Simulation summary

## ScB5N6 (R32)
PBE+D3(BJ) results
volume: 9.4 Å³/atom

## W2MoReS8 (P-6m2), at a pressure of 2 GPa
r2SCAN+D3(BJ) results
volume: 17.2 Å³/atom

## Mg2TiGeO6 (R3)
PBE+U results
remark: doubtful
mean electron mass: 1.35 m_e

## Ag5CuBi2 (Pmm2), on the lattice of Ag5CuSn2
DFT-LDA results
density of states within about 0.2 eV of the Fermi level: 0.273 states/eV per atom

## ZnGe2O3, freestanding sheet
DFT (PBE) results
electron affinity: 2.83 eV

## ZnGePAs (I212121)
DFT (PBE) results
hole mass (harmonic mean over directions): 0.101 m_e

## ordered AgCl0.5Br0.5 (Imma), biaxial ε∥ = +3.6%, (001) plane
GFN1-xTB (tight binding) results
energy relative to the unstrained cell: 8.056 meV/atom
mean in-plane stress, positive in tension: 1.518 GPa

## In4Al3P3As4 (R3m), biaxial ε∥ = -0.5%, (0001) plane
DFT (PBE) results
remark: doubtful: the gap is so narrow that the bands may be inverted
mean electron mass: 0.04 m_e

## GaAl6N7 (R3m), at a pressure of 5 GPa
SevenNet-l3i5+D3(BJ) (machine-learned potential) results
volume: 10.3 Å³/atom

## In2GaP3 (I-4m2), biaxial ε∥ = -3%, (001) plane
DFT (r2SCAN) results
lowest optical phonon at the zone centre (negative if imaginary): 64.23 cm⁻¹

## NaAg3Li4S4 (P-43m), -1% biaxial strain in the (001) plane
DFT-LDA results
volume: 17.0 Å³/atom

## CuAuTe (Cmcm)
DFT (PBE) results
volume: 23.9 Å³/atom

## AlAs, biaxial ε∥ = -1%, (001) plane
WC results
lowest optical phonon at the zone centre (negative if imaginary): 357.1 cm⁻¹

## Na2CoSnO4 (C2/m), biaxial ε∥ = +2%, (001) plane
DFT (r2SCAN) results
volume: 11.6 Å³/atom

## HfSn3O8 (P-42m), at a pressure of 6 GPa
revPBE results
mean electron mass: 0.23 m_e

## SrCaNCl (R3m), biaxial ε∥ = +1.2%, (0001) plane
DFT (PBEsol) results
energy relative to the unstrained cell: 2.433 meV/atom
mean in-plane stress, positive in tension: 1.560 GPa

## ordered WS1.75Se0.25 (P3m1), [1-100], [0001] shear strain component = +5.4%
PBE+D3(BJ) results
remark: doubtful: the k-points may have missed a band edge, or a crossing of bands
mean electron mass: 0.56 m_e

## B3 LiCl
r2SCAN+D4 results
volume: 20.1 Å³/atom
experiment: LiCl (Fm-3m): volume = 17.00 Å³/atom (diffraction)

## ordered Si0.5Sn0.5 (Pm-3m)
PET-MAD-S 1.6 (machine-learned potential) results
energy relative to the P-3m1 structure: 479.4 meV/atom

## ordered MgSe0.75Te0.25 (P3m1)
DFT (PBEsol) results
energy of formation: -1.11 eV/atom

## ordered YSc1.5AlIn0.5N4 (Pmm2), [100], [010] shear strain component = +3.6%
DFT (PBE) results
hole mass (harmonic mean over directions): 0.438 m_e
energy relative to the unstrained cell: 6.781 meV/atom
shear stress: 5.080 GPa

## ordered Mg0.5Zn0.5Te (P-4m2), +2.4% (110) biaxial strain, out-of-plane dimension fixed
SCAN results
hole mass (harmonic mean over directions): 0.305 m_e

## MoS2 (R-3m)
PBE+D3(BJ) results
density: 5.258 g/cm³
mean distance to the nearest neighbour: 2.417 Å
lattice constant a: 3.132 Å
lattice constant c: 17.86 Å
shortest distance from Mo to another atom: 2.417 Å
experiment: MoS2 (molybdenite, P63/mmc): density = 4.9982 g/cm³ (299 K, X-ray diffraction)

## CSi9 (I-4), [100], [001] shear strain component = +3%
DFT (PBEsol) results
energy relative to the unstrained cell: 4.392 meV/atom
shear stress: 2.668 GPa